First-principles data

Ba2 O7 Si2 Zn1 (P-42_1m, no. 113) by G0W0 from r2SCAN, before the exciton -> computed Eg (G0W0, no excitonic correction) 6.87 eV
Sn2 Ti1 (Fddd, no. 70) by r²SCAN -> ρ_calc 7.04 g/cm^3, energy relative to competing phases 42 meV/atom, atomization energy per atom 3.95 eV per atom, N(EF) 0.67 per eV per atom
perovskite TlCrO3, (140)-oriented surface by r²SCAN -> E_vac − E_VBM 5.10 eV
Co7 Ti1 (P-6m2, no. 187), (10-10)-oriented surface by r²SCAN -> specific surface energy 2.11 J/m²
K2P2S6 (Immm) by r²SCAN -> ρ_calc 2.08 g/cm^3, energy relative to competing phases -41 meV/atom, atomization energy per atom 3.41 eV per atom
Ag1 Cs2 F6 (I4/mmm, no. 139), (301)-oriented surface by r²SCAN -> specific surface energy 0.16 J/m²
ZnInGaS4 (I-4) by r²SCAN -> atomic volume 22.8 A^3/atom
F5 Mn1 Sr1 (C2/c, no. 15) by r2SCAN+U -> maximum magnetic moment on an individual atom 3.25 Bohr magnetons, spontaneous magnetization 0.00 T, energy gain of the FM state over the most stable alternative spin configuration -24 meV per magnetic atom
MgCu2-type CaAl2, (111)-oriented surface by r²SCAN -> specific surface energy 1.03 J/m²
Co2 Gd3 Ge4 (C2/m, no. 12) by PBEsol+DMFT at 600 K with a fixed double counting, paramagnetic -> PM-state E_gap (DMFT) 0.0 eV, DMFT mass renormalization 1.28, Sommerfeld constant per formula unit calculated within DMFT 17.3 mJ/(mol K²), DMFT instantaneous local magnetic moment 1.461 Bohr magnetons, long-time local moment from DMFT 0.31 Bohr magnetons
O'3-NaNiO2 by HSE -> magnetic moment per atom 0.00 Bohr magnetons per atom
Ge1 In2 Mg1 N4 (I-42m, no. 121) by r²SCAN -> shear modulus G 70 GPa, Young's modulus E 181 GPa
F6 Ga1 Li1 Tl2 (Fm-3m, no. 225) by HSE -> computed smallest direct gap 5.36 eV, computed band gap with SOC 5.16 eV
Cu4ZrSe4 (I-42m), (213) surface by r²SCAN (remark: may be polar) -> specific surface energy 0.56 J/m²
In2 N4 Si1 Zn1 (I-42m, no. 121) by r²SCAN -> magnetic moment per atom 0.00 Bohr magnetons per atom
Ni3 Zn4 (P6_3/m, no. 176) by r²SCAN -> formation energy per atom -0.17 eV per atom
LiMn2(PO4)2·2H2O (P1, no. 1) by the RPA on the spins' coupling (on r2SCAN+U's orbitals) -> RPA energy difference ΔE = E(AFM) − E(FM) -7 meV per magnetic atom
SiPN3 (P21) by HSE -> computed band-gap energy 5.85 eV
Ti1 V1 W2 (Fm-3m, no. 225), (221)-oriented surface by r²SCAN -> E_vac − EF 4.20 eV
La2 Os1 (Pnma, no. 62) by revTPSS -> computed band-gap energy 0.00 eV
Mo6Co7 μ phase by r²SCAN -> magnetic polarization (J = μ_0M) from r2SCAN 0.81 T, magnetocrystalline anisotropy field from self-consistent r2SCAN calculations -2.9 T, self-consistent r2SCAN energy-product limit 0 kJ/m³, hardness parameter κ from self-consistent r2SCAN calculations 0.00
Cu1 O1 (P4_2/mmc, no. 131) by r²SCAN -> shear modulus G 29.5 GPa, Young's modulus E 84 GPa; vs experimental value: Cu1 O1 (C2/c): shear modulus 47 GPa (polycrystal, measured elastic data extrapolated to full density), Young's modulus 125 GPa (polycrystal, measured elastic data extrapolated to full density)
K1 Mn3 O6 (C2/c, no. 15) by r2SCAN+U -> computed smallest direct gap 1.51 eV
Hg1 In2 Te2 (P2_1/m, no. 11) by r²SCAN -> formation energy per atom -0.28 eV per atom
zincochromite (ZnCr2O4) by HSE -> computed smallest direct gap 4.60 eV
CaNiSi2O6 (C2/c) by r2SCAN+U -> ρ_calc 3.81 g/cm^3, energy relative to competing phases -15 meV/atom
Al1 Li1 Ni3 O5 (C2/m, no. 12), start: r²SCAN by spin-polarised G0W0 from r2SCAN -> energy separation from the CBM up to the lowest empty d state in one-shot GW on r2SCAN 0.00 eV
K2Te2 (P63/mmc) by HSE -> atomic volume 42.7 A^3/atom; vs experimental value: volume 42.70 Å³/atom (diffraction)
Y(NO3)3 (R3) by G0W0 from HSE06 -> lowest direct HSE06+G0W0 bandgap 8.80 eV, smallest vertical gap relative to the band gap Eg, both from HSE06-based G₀W₀ 0.01 eV
thiospinel CuCr2S4 by PBEsol+DMFT at 600 K with a fixed double counting -> smaller of the magnetic-ion shares of the valence and conduction band edge states in DMFT, taken as 0 when no gap exists or a wide band sets it 0.00 %
sarcopside-type Ni3(PO4)2 (P2_1/c, no. 14) by r2SCAN+U+rVV10 -> atomic volume 10.5 A^3/atom; vs experimental value: volume 10.65 Å³/atom (diffraction)
Au1 Gd1 Te2 (P-42_1m, no. 113) by r²SCAN -> shear modulus G 21 GPa, Young's modulus E 55 GPa